First-principles data

Formula  Symmetry  Case  Theory  Remark  Volume per atom [Å^3/atom]  experiment
ScPt6Ag  P4/mmm  -  SCAN+rVV10  -  15  -
Mg2Cd5STe6  #8  -  GGA-PBEsol  -  32  -
H3GaNF3  #39  +0.75% biaxial strain in the (010) plane  GGA-PBEsol  -  9  unstrained H3GaNF3 (Aem2): volume 9.14 Å³/atom (diffraction)
AlFeO3  #167  -  GGA-PBEsol  doubtful  9  AlFeO3 (Pna21): volume 9.85 Å³/atom (298 K, diffraction)
Ba2MnO3  P-3m1  -  rigid-ion Morse (force field)  -  17  Ba2MnO3 (Cc): volume 17.88 Å³/atom (diffraction)
Co3RuNi4Si4  #2  +2% biaxial strain in the (100) plane  r²SCAN  -  11  -
ordered Na0.5Li0.5Sn2Cl5  #97  at 2 GPa  GGA-PBEsol  -  23  -
Sr2IrPtO6  P-3m1  -  r²SCAN  -  14  -
FrCrF6  #166  spins alternating (0001) planes  GGA-PBEsol  -  18  -
Pb5SnSe6  #164  +3% uniaxial strain along [0001]  SG4  -  28  -
In2Ge  #225  -  WC  -  26  -
ordered W0.5Mo0.5  #35  -  EAM (force field)  -  16  -
ordered HfTe0.5Se0.5  #187  -  BEEF-vdW  -  21  -
CsB3S5  #1  -1.5% uniaxial strain along [100]  r²SCAN  -  24  -
CaMgFeGa2  #123  -  PET-OMat-S (machine-learned potential)  not the ground state  21  -
Ag2HgSiS2Te2  #39  -  GGA-PBEsol  -  27  -